{"compound": "triclinic Nb48GaSi15", "space_group": "P1", "method": "DFT-r2SCAN", "volume per atom [A^3/atom]": 17.1}
{"compound": "monoclinic TlZrF5", "space_group": "P21/c", "method": "DFT-r2SCAN", "volume per atom [A^3/atom]": 15.0, "measured": "volume = 15.10 Å³/atom (diffraction)"}
{"compound": "orthorhombic Cu48GaSn15", "space_group": "Fmm2", "method": "DFT-r2SCAN", "volume per atom [A^3/atom]": 13.9}
{"compound": "monoclinic Hg2CdSe3", "space_group": "Cc", "method": "r²SCAN+rVV10", "volume per atom [A^3/atom]": 28.8}